Relaxed structures from a DFT study of Pt on Nb's site in LiNbO3 (R3c)

They can include metastable forms and reference structures, such as a clean host or a free molecule. Learned potentials proposed many of the starting structures, and made any amorphous part.

A periodic cell (Li16Nb15O48Pt, charge -3, atomic moments summing to 1.9 μB), relaxed in r2SCAN with forces of up to 0.17 eV/Å left:
80
Lattice="-5.1376 -8.8986 0 -10.2753 0 0 -5.1376 -2.9662 -9.2559" pbc="T T T"
Li -5.16 -2.965 -9.13
Nb -17.962 -10.358 -8.561
Nb -12.882 -10.352 -8.563
Nb -15.413 -5.963 -8.561
Nb -10.277 -5.922 -8.541
O -6.812 -2.858 -7.751
O -14.563 -10.537 -7.681
O -9.36 -10.453 -7.733
O -17.268 -8.81 -7.679
O -12.16 -8.818 -7.667
O -14.422 -7.33 -7.67
O -9.307 -7.299 -7.661
O -11.957 -6.087 -7.665
O -6.836 -6.11 -7.672
O -14.667 -4.453 -7.743
O -9.575 -4.39 -7.665
O -11.84 -2.847 -7.666
Li -10.31 -8.976 -6.888
Li -15.42 -8.898 -6.938
Li -12.913 -4.365 -6.892
Li -7.612 -4.424 -6.899
Pt -5.142 -2.961 -6.378
Nb -12.837 -7.394 -6.229
Nb -7.724 -7.402 -6.234
Nb -10.276 -2.973 -6.23
O -8.678 -8.784 -5.356
O -13.557 -5.882 -5.353
O -8.439 -5.899 -5.355
O -11.215 -4.348 -5.35
O -8.601 -3.107 -5.354
O -16.097 -10.318 -5.348
O -11.037 -10.185 -5.323
O -13.838 -8.771 -5.346
O -16.315 -7.587 -5.34
O -11.179 -7.529 -5.345
O -6.211 -4.449 -5.326
O -13.578 -3.141 -5.328
Li -12.825 -10.379 -4.657
Li -7.722 -10.386 -4.654
Li -10.275 -5.927 -4.552
Li -5.149 -5.895 -4.64
Nb -10.324 -9.003 -3.983
Nb -7.592 -4.423 -3.984
Nb -12.918 -4.341 -3.981
Nb -15.414 -8.888 -3.927
O -9.601 -7.36 -3.083
O -11.853 -5.788 -3.079
O -9.37 -4.629 -3.085
O -6.815 -9.068 -3.043
O -11.968 -9.034 -2.981
O -14.725 -7.357 -3.038
O -6.733 -5.828 -2.984
O -4.281 -4.615 -3.038
O -12.127 -2.905 -2.981
O -7 -2.876 -3.031
O -9.296 -1.356 -3.036
O -4.143 -1.392 -3.034
Li -12.806 -7.35 -2.309
Li -7.784 -7.398 -2.306
Li -10.248 -3.03 -2.309
Li -5.14 -2.961 -2.305
Nb -10.284 -5.927 -1.752
Nb -5.151 -5.93 -1.604
Nb -7.713 -1.463 -1.608
Nb -2.562 -1.475 -1.602
O -8.429 -8.833 -0.769
O -11.287 -7.274 -0.766
O -13.728 -6.077 -0.756
O -8.604 -6.124 -0.768
O -10.934 -4.375 -0.768
O -8.685 -2.858 -0.756
O -13.549 -8.848 -0.711
O -6.111 -7.3 -0.719
O -5.829 -4.383 -0.714
O -3.563 -2.843 -0.713
O -6.035 -1.652 -0.709
O -11.179 -1.626 -0.709
Li -10.299 -8.847 -0.012
Li -12.797 -4.451 -0.011
Li -7.736 -4.473 -0.023

A periodic cell (Li16Nb15O48Pt, charge -2, atomic moments summing to 1 μB), relaxed in r2SCAN with forces of up to 0.23 eV/Å left:
80
Lattice="-5.1376 -8.8986 0 -10.2753 0 0 -5.1376 -2.9662 -9.2559" pbc="T T T"
Li -17.96 -7.422 -9.252
Li -5.19 -2.956 -9.174
Nb -12.894 -10.354 -8.57
Nb -17.965 -10.375 -8.547
Nb -15.416 -5.951 -8.544
Nb -10.276 -5.93 -8.527
O -6.835 -2.868 -7.763
O -14.569 -10.542 -7.672
O -17.287 -8.83 -7.658
O -12.16 -8.83 -7.659
O -14.419 -7.313 -7.661
O -6.824 -6.118 -7.671
O -9.576 -4.395 -7.654
O -11.848 -2.851 -7.662
O -9.355 -10.539 -7.628
O -9.301 -7.304 -7.643
O -11.953 -6.087 -7.648
O -14.744 -4.431 -7.608
Li -10.315 -8.956 -6.889
Li -15.417 -8.899 -6.927
Li -12.888 -4.394 -6.871
Li -7.639 -4.426 -6.904
Pt -5.149 -2.956 -6.379
Nb -12.837 -7.417 -6.227
Nb -7.713 -7.417 -6.217
Nb -10.266 -2.971 -6.219
O -16.093 -10.322 -5.335
O -10.962 -10.298 -5.309
O -13.834 -8.784 -5.343
O -8.668 -8.785 -5.331
O -16.301 -7.586 -5.338
O -11.167 -7.592 -5.348
O -13.532 -5.899 -5.329
O -8.398 -5.886 -5.349
O -11.21 -4.351 -5.345
O -6.16 -4.335 -5.31
O -13.565 -3.162 -5.299
O -8.598 -3.115 -5.335
Li -5.133 -5.887 -4.653
Li -10.274 -5.945 -4.567
Li -7.681 -1.496 -4.649
Li -2.572 -1.489 -4.626
Nb -10.314 -8.995 -3.958
Nb -12.895 -4.354 -3.961
Nb -7.606 -4.431 -3.96
Nb -15.407 -8.894 -3.907
O -9.609 -7.394 -3.059
O -11.824 -5.8 -3.058
O -9.344 -4.633 -3.053
O -11.976 -9.068 -3.007
O -6.806 -9.066 -3.024
O -14.713 -7.369 -3.014
O -6.706 -5.833 -3.015
O -4.254 -4.631 -3.003
O -12.122 -2.902 -2.97
O -7.018 -2.9 -2.994
O -9.294 -1.365 -3.015
O -4.137 -1.385 -3.015
Li -12.813 -7.367 -2.32
Li -7.77 -7.408 -2.301
Li -10.251 -3.01 -2.303
Li -5.136 -2.972 -2.292
Nb -10.302 -5.929 -1.709
Nb -5.149 -5.928 -1.599
Nb -7.71 -1.464 -1.591
Nb -2.56 -1.49 -1.59
O -8.424 -8.844 -0.755
O -8.61 -6.127 -0.771
O -13.557 -8.849 -0.689
O -11.29 -7.284 -0.735
O -6.124 -7.296 -0.712
O -13.751 -6.108 -0.694
O -10.937 -4.389 -0.722
O -5.832 -4.388 -0.703
O -8.691 -2.835 -0.698
O -3.561 -2.849 -0.702
O -6.036 -1.652 -0.699
O -11.164 -1.643 -0.693
Li -10.29 -8.866 -0.002
Li -7.738 -4.475 -0.009
